Calculated properties

According to DFT (r2SCAN), Al2GaN6Sc3 (P-3m1) has a direction-averaged hole mass mh (harmonic mean) of 0.659 m₀, a Voigt–Reuss–Hill shear modulus of 144.8 GPa, a Hill-averaged Young's modulus of 360.0 GPa, a c11 of 469.2 GPa and a c12 of 135.0 GPa.
At the rev-vdW-DF2 level, PtTe2 (P-3m1) (-0.8% biaxial strain in the (0001) plane) shows a computed band gap of 0.00 eV. In the lab, PtTe2 (layered 1T, P-3m1) shows a band gap of 0.5 eV (monolayer, scanning tunneling spectroscopy).
At the DFT (PBEsol) level, Nb2W5 (R-3m) ((0001) biaxial strain, ε = +0.5%) shows a computed band gap of 0.00 eV.
According to PET-OMat-S (machine-learned potential), Ga2LiRu (Fm-3m) has a formation energy of -0.34 eV per atom.
At the DFT (PBEsol) level, BaMnO6SrW (F-43m) shows a highest zone-center phonon frequency of the computed cell of 792.1 cm^-1 and a largest single-site spin moment (m_max) of 4.006 μB.
At the HSE12s level, Co2RuV (P4/mmm) shows a computed band gap of 0.00 eV.
At the DFT (PBEsol) level, SrCu2Ge (R-3m) shows a Debye temperature (elastic) of 284.7 K.
At the MS2 level, BeCu2S3SeSn (P1) (pressurized to 10 GPa) shows a computed smallest valence-to-conduction band gap at the same k-point of 1.079 eV.
At the DFT (PBEsol) level, W4Cu (I4/mmm) shows a lowest optical phonon frequency at Γ (imaginary shown as negative) of 94.90 cm^-1, an e-ph resistivity at room temperature (I ∥ ab) of 75.72 μΩ-cm, a ρc (phonon-limited, 300 K) of 69.78 μΩ-cm, an electron-phonon coupling strength λ of 0.981 and an electron mean free path at room temperature of 2.882 nm.
According to DFT (PBEsol), ordered Mg0.5Zn0.5SiSb2 (I-4) has a bulk modulus B of 51 GPa.
According to DFT (r2SCAN), BiNbO4 (C2) has a threshold energy for strong absorption (10 per micrometer) of 3.908 eV, a reflectivity R(λ = 589 nm) of 17.27 %, a real refractive index (589 nm) of 2.422, an extinction coefficient at 589 nm of 0.000, a real refractive index (193 nm) of 1.943 and an extinction coefficient at 193 nm of 1.426.
At the DFT (r2SCAN) level, wolframite-type InNbO4 shows a lowest optical phonon frequency at Γ (imaginary shown as negative) of 119.1 cm^-1.
According to hybrid DFT (HSE06), AgIn2PSe2 (I-4m2) has a cell volume per atom of 27.4 Å^3/atom.
According to DFT (r2SCAN), Cu2ZnSnS4 (P-42m) (-2.4% biaxial strain in the (001) plane) has a cell parameter a of 5.276 Å, a lattice parameter c of 5.584 Å, a calculated density of 4.694 g/cm³, an average nearest-neighbor distance ⟨dNN⟩ of 2.308 Å, a minimum first-shell coordination distance d_min of Sn of 2.430 Å and a maximum distance from Sn to its first-shell neighbors of 2.430 Å. In the lab, unstrained Cu2ZnSnS4 (tetragonal, I-4) shows a density of 4.49 g/cm³.
According to r2SCANh+SOC, Ga7AlAs7Sb (R3m) has a computed band gap of 0.39 eV.
At the hybrid DFT (HSE06) level, Ga3N2P (I-4m2) shows a cell volume per atom of 14.0 Å^3/atom.
According to PET-OMat-S (machine-learned potential), ZrNb2Mo (P4/mmm) has a cell volume per atom of 18.8 Å^3/atom.
According to DFT (PBEsol), Mg2C3 (C2/m) (-1.5% biaxial strain in the (100) plane) has a cell volume per atom of 10.6 Å^3/atom.
At the hybrid DFT (HSE06) level, Ga2NP (Pmc2_1) (in the Al2NP lattice) shows a computed band gap of 1.22 eV.
At the r2SCAN+D3(BJ) level, Hf2S5SeTi (P1) (remark: doubtful) shows an effective mass of electrons of 0.69 m₀.
At the hybrid DFT (HSE06) level, TaVGa2 (Amm2) (+1.6% biaxial strain in the (001) plane, other dimensions held) shows a lowest optical phonon frequency at Γ (imaginary shown as negative) of 40.95 cm^-1.
At the r2SCAN+D3(BJ) level, CrSiTe3 (R-3) (uniaxially strained by +2.4% along [1-100]) shows a cell volume per atom of 28.0 Å^3/atom.
According to PET-OMat-S (machine-learned potential), Sn2TiV5 (P-4m2) (remark: without LO-TO splitting) has a highest phonon wavenumber at q = 0 (without LO–TO splitting) of 278 cm^-1.
According to hybrid DFT (HSE06), Hf2VMo2 (R-3m) (+3.6% uniaxial strain along [11-20], other dimensions held) has a computed band gap of 0.00 eV.